First-principles data

orthorhombic PdSi, uniaxial strain ε = -2.4% along [001] by r2SCAN meta-GGA → a 5.572 Å, cell length b 3.522 Å, lattice constant c 5.991 Å, calculated density 7.598 g/cm^3, ⟨d_NN⟩ 2.430 Å, minimum distance from Pd to its nearest neighbors 2.430 Å [measured: PdSi (Pnma): a = 5.617, b = 3.391, c = 6.153 Å (diffraction, on the paper's own axes); unstrained PdSi (MnP type, Pnma): density = 7.62 g/cm³ (X-ray density)]
MgPt5As (space group P4/mmm) by r2SCAN meta-GGA → a 3.947 Å, lattice constant c 7.130 Å, calculated density 16.07 g/cm^3, ⟨d_NN⟩ 2.601 Å
Al2PSb (space group R3m), at 2 GPa by r2SCAN meta-GGA → a 4.078 Å, lattice constant c 40.17 Å, calculated density 3.560 g/cm^3, ⟨d_NN⟩ 2.447 Å, minimum distance from P to its nearest neighbors 2.351 Å, longest P bond length in the first coordination shell 2.450 Å
Cd2OS (space group I-42d) by HSE06 hybrid DFT → a 5.493 Å, lattice constant c 10.78 Å, calculated density 5.574 g/cm^3, ⟨d_NN⟩ 2.293 Å, average distance d_avg from Cd to the 2 nearest atoms 2.212 Å
Fr2KI3 (space group P-3m1) by r2SCAN meta-GGA → a 5.372 Å, lattice constant c 13.45 Å, calculated density 4.276 g/cm^3, ⟨d_NN⟩ 3.781 Å, average distance d_avg from I to the 6 nearest atoms 3.833 Å
CaC2N2S2 (space group C2/c) by HSE06 hybrid DFT → a 9.941 Å, cell length b 6.387 Å, lattice constant c 7.827 Å, calculated density 2.088 g/cm^3, ⟨d_NN⟩ 1.497 Å, β (conventional cell) 89.69 degrees [measured: a = 9.617, b = 6.424, c = 7.872 Å (single crystal, single-crystal diffraction, on the paper's own axes)]
Cu2HgPbS4 (space group I-42m), at 2 GPa by r2SCAN meta-GGA → a 5.574 Å, lattice constant c 11.11 Å, calculated density 6.380 g/cm^3, ⟨d_NN⟩ 2.348 Å, minimum distance from S to its nearest neighbors 2.276 Å, longest S bond length in the first coordination shell 2.579 Å
V5Cu (space group Cmmm) by r2SCAN meta-GGA → a 4.182 Å, cell length b 9.061 Å, lattice constant c 4.118 Å, calculated density 6.774 g/cm^3, ⟨d_NN⟩ 2.539 Å
SrCu2O2 (space group I41/amd), uniaxial strain ε = +1% along [001] by r2SCAN meta-GGA → a 5.431 Å, lattice constant c 9.941 Å, calculated density 5.588 g/cm^3, ⟨d_NN⟩ 1.972 Å, minimum distance from Cu to its nearest neighbors 1.845 Å, longest Cu bond length in the first coordination shell 1.845 Å [measured: unstrained SrCu2O2 (I41/amd): a = 5.48, c = 9.82 Å, density = 5.51 g/cm³ (single crystal, direct density measurement)]
CaSn2Sb (space group P4/mmm) by r2SCAN meta-GGA → a 4.641 Å, lattice constant c 5.026 Å, calculated density 6.126 g/cm^3, ⟨d_NN⟩ 3.281 Å, minimum distance from Ca to its nearest neighbors 3.281 Å, longest Ca bond length in the first coordination shell 3.420 Å
CsK4CuO2Se (space group P4/mmm), uniaxial strain ε = -1.5% along [001] by r2SCAN meta-GGA → a 5.324 Å, lattice constant c 9.173 Å, calculated density 2.962 g/cm^3, ⟨d_NN⟩ 2.499 Å, minimum distance from Cs to its nearest neighbors 2.813 Å, longest Cs bond length in the first coordination shell 2.813 Å
LuBiO4 (space group P2/c) by DFT (PBEsol) → a 5.175 Å, cell length b 5.390 Å, lattice constant c 5.386 Å, calculated density 9.907 g/cm^3, ⟨d_NN⟩ 2.096 Å, β (conventional cell) 91.63 degrees